First-principles data

Calculations on the (100) tetragonal NaGa4 surface [I4/mmm, tetragonal] (6.3 Å thin film) with DFT-r2SCAN (remark: doubtful) yield a N(E) within ~0.2 eV of EF of 0.469 states/eV per atom.
With DFT-r2SCAN, we obtain for the (11-20) trigonal CaGaGeH surface [P3m1, trigonal] (10.4 Å thin film) a film thickness t from the outermost nuclear positions of 10.37 angstrom and a shortest nearest-neighbor distance of 1.634 angstrom.
With DFT-PBEsol, we obtain for the (0001) hexagonal SiSn surface [P-6m2, hexagonal] (H-capped slab of thickness 21.1 Å) an ionisation energy of 4.34 eV.
Calculations on a neutral interstitial H atom (H_i) in trigonal HfZr2S6 [P-3m1, trigonal] (supercell size: 36 atoms, reference: pure elements) with DFT-PBE (remark: doubtful: it includes the strain energy of another functional's geometry) yield an E_form of 0.83 eV.
Calculations on the (11-20) rhombohedral HfTaC2 surface [R-3m, rhombohedral] (6.4 Å thin film) with DFT-PBEsol yield a N(E) within ~0.2 eV of EF of 0.429 states/eV per atom.
With DFT-PBE, we obtain for the (110) B2 AlRu surface (8.5 Å thin film) a surface energy per unit area of 2.24 J/m².
With DFT-PBEsol, we obtain for hexagonal TaSnS2 [P63/mmc, hexagonal] a volume per atom of 20.4 Å^3/atom. Experimentally, it has a volume of 20.49 Å³/atom (diffraction).
With vdW-DF-C09, we obtain for the (11-20) trigonal MgZn3O4 surface [P3m1, trigonal] (4.9 Å thin film) an ionisation energy of 5.85 eV.
Calculations on orthorhombic AlInPAs [I212121, orthorhombic] with HSEsol yield a theoretical band gap Eg of 1.78 eV.
With DFT-PBE, we obtain for the (100) orthorhombic GaAlP2 surface [Pmn21, orthorhombic] (5.8 Å thin film) an EA of 4.43 eV.
Calculations on the (100) orthorhombic TiMo surface [Cmmm, orthorhombic] (14.3 Å thin film) with PBE+rVV10L (remark: doubtful: it includes the strain energy of another functional's geometry) yield a surface energy per unit area of 2.75 J/m².
Calculations on the (100) orthorhombic FeCoTe2 surface [Imm2, orthorhombic] (9.8 Å thin film) with RPBE (remark: doubtful) yield a N(E) within ~0.2 eV of EF of 0.848 states/eV per atom, a spin polarization near the Fermi level of -13.30 % and a largest single-site spin moment (m_max) of 2.026 μB.
With DFT-HSE06, we obtain for a nanosheet of rhombohedral ScSbSe2Te [R3m, rhombohedral] (1 ML) (remark: doubtful) an ionisation energy of 5.96 eV.
Calculations on the (110) facet of tetragonal hafnium titanate (HfTiO4) [I41md, tetragonal] (7.1 Å thin film) with DFT-PBEsol yield a mean nearest-neighbour distance of 1.904 angstrom, a film thickness t from the outermost nuclear positions of 6.625 angstrom and a shortest nearest-neighbor distance of 1.803 angstrom.
Calculations on a nanosheet of monoclinic Hf2Te3S3 [Pm, monoclinic] (3 ML) with PBE+D3(BJ) yield a mean nearest-neighbour distance of 2.561 angstrom, a height difference Δz between the highest and lowest atoms of 25.36 angstrom and an average interlayer distance d of 9.438 angstrom.
With DFT-PBE, we obtain for the (100) tetragonal FeCoNi surface [I4mm, tetragonal] (5.0 Å thin film) a surface energy per unit area of 2.33 J/m².